Computed values

Calculations on an isolated F impurity in orthorhombic YMoN2 in Pnma with r2SCAN meta-GGA yield a ΔH_sol(F on N site) of -3.90 eV, a heat of solution of fluorine on the nitrogen sublattice at the solubility limit of 1.22 eV and a F_N defect relaxation volume ΔV_rel of 3.1 Å³.

With r2SCAN meta-GGA, we obtain for the (101) orthorhombic NaSmGeO4 surface in Pnma a surface formation energy of 1.01 J m⁻².

Calculations on cubic InCr4Se8 in F-43m with r2SCAN meta-GGA yield a maximum on-site magnetic moment of 2.88 Bohr magnetons, a μ0M of 0.43 T, a magnitude of the spin polarisation of the Fermi-level density of states of 100 % and an energetic preference for ferromagnetism over the lowest-lying alternative ordering of 19 meV per magnetic atom.

Calculations on the (101) surface of Ag2CdGeTe4 in I-4 with r2SCAN meta-GGA yield a surface formation energy of 0.26 J m⁻².

With r2SCAN meta-GGA, we obtain for orthorhombic Ru3Rh5 in Pmm2 a theoretical VBM–CBM gap of 0.00 eV.

Calculations on the (111) surface of Mg3AuGa3 in C2/m with r2SCAN meta-GGA yield a surface formation energy of 0.80 J m⁻².

With DFT (PBEsol), we obtain for Cr3RhN in Pm-3m a maximum on-site magnetic moment of 1.02 Bohr magnetons, a μ0M of 0.08 T, a magnitude of the spin polarisation of the Fermi-level density of states of 8 % and an energetic preference for ferromagnetism over the lowest-lying alternative ordering of -15 meV per magnetic atom.

With r²SCAN+U with 4 eV on Mn, we obtain for the (100) surface of TmMnO3 in Pnma (on: anion, u: Mn 4) an energy of adsorption Ead of H bound to an anion of -1.28 eV.

With the study of doping limits (r²SCAN, against HSE06's band edges), we obtain for rhombohedral BiScO3 in R3c a p-type pinning level E_pin − E_VBM of 1.18 eV and an n-type doping limit below the conduction band minimum of 1.45 eV.

Calculations on the (110) alpha-CuInSe2 surface with r2SCAN meta-GGA yield a valence band maximum below the vacuum level of 5.10 eV. In experiments on CuInSe2 (I-42d), the ionisation energy is 5.65 eV (single crystal, (011) face, photoelectron spectroscopy).

Calculations on the (001) monoclinic La2Pt4B surface in C2/m with r2SCAN meta-GGA yield a surface formation energy of 0.78 J m⁻².

Calculations on cubic In3AlP4 in P-43m with r2SCAN meta-GGA yield a theoretical density of 4.23 g cm⁻³, an energy above the lowest-energy combination of other phases of 9 meV per atom and an energy of cohesion of 3.50 eV per atom.

Calculations on the Cu_In defect in tetragonal ZnIn2GeN4 in I-42m with the study of a defect (r²SCAN, against HSE06's band edges) yield a ΔHf of the defect at EF = E_VBM + Eg/2 in its most favorable growth limit of 3.15 eV.

Calculations on rhombohedral Bi2MgTe4 in R-3m with HSE06 hybrid DFT yield a theoretical VBM–CBM gap of 1.18 eV.

With RPBE, we obtain for the (100) tetragonal Y4GeSe3 surface in I4/mmm an adsorption energy of intact N2 (RPBE) of -0.24 eV.

Calculations on the S_i defect in tetragonal BiIn4Te3 in I4/mmm with r²SCAN+rVV10 (remark: with the framework broken) yield a binding energy of a single interstitial S atom of -0.33 eV.

Calculations on orthorhombic Ga8SiO14 in Pmc21 with r2SCAN meta-GGA yield a volume of 12.6 Å³ per atom.

With r²SCAN+rVV10, we obtain for tetragonal MgZrN2 in I41/amd a formation energy per atom of -1.67 eV per atom.

With r2SCAN meta-GGA, we obtain for the (0001) surface of CaZnSn in P63mc a surface formation energy of 0.85 J m⁻².

Calculations on L12 Cu3Au with r2SCAN meta-GGA yield a net magnetization of 0.00 μ_B/atom.

With r2SCAN meta-GGA, we obtain for Zr2InC MAX phase in P63/mmc a net magnetization of 0.00 μ_B/atom.

Calculations on tetragonal Pr2CdSi2 in P4/mbm with r2SCAN meta-GGA yield a mean energy for a set of vacant lattice sites of 1.93 eV.

Calculations on orthorhombic Ba2Ga3Ge in Pmm2 with r²SCAN+rVV10 yield a B0 of 47 GPa.

Calculations on monoclinic CrP2 in C2/m with the RPA on formation and cohesion (on r²SCAN's orbitals) yield a RPA energy of formation ΔEf of -0.41 eV per atom and a cohesive energy in the random-phase approximation of 3.85 eV per atom.

With r²SCAN+rVV10, we obtain for tetragonal Sc5Bi4Se in I4/mmm a surface energy of the most stable facet and termination of 0.61 J m⁻² and a work function Φ for the most stable facet and termination of 3.99 eV.

Calculations on tetragonal LaFeIrSi2 in I-4m2 with r2SCAN meta-GGA yield a volume of 17.2 Å³ per atom.

With HSE06 hybrid DFT, we obtain for BaAl2Te2Se2 in Cccm a theoretical direct band gap of 3.38 eV and a theoretical band gap in the presence of spin-orbit coupling of 2.78 eV.

Calculations on Cu on Ga's site in beta-Ga2O3 in C2/m with r²SCAN, against HSE06's band edges yield a donor level below the CBM of 3.70 eV, an acceptor level above the VBM of 2.65 eV and a deepest defect transition level, from the nearer of the VBM and CBM of 1.53 eV.

With r²SCAN+U, we obtain for monoclinic SrCoP2O7 in P21/c a B0 of 72 GPa.

Calculations on the (331) cubic NiIr7 surface in Fm-3m with r2SCAN meta-GGA yield a surface formation energy of 2.82 J m⁻².

Calculations on tetragonal CuSbAs2 in I-42d with HSE06+D3 yield a formation energy per atom of 0.12 eV per atom.

With r2SCAN meta-GGA, we obtain for tetragonal La2Ni4GaSi3 in P4mm (nonmagnetic calculation) a volume of 16.6 Å³ per atom.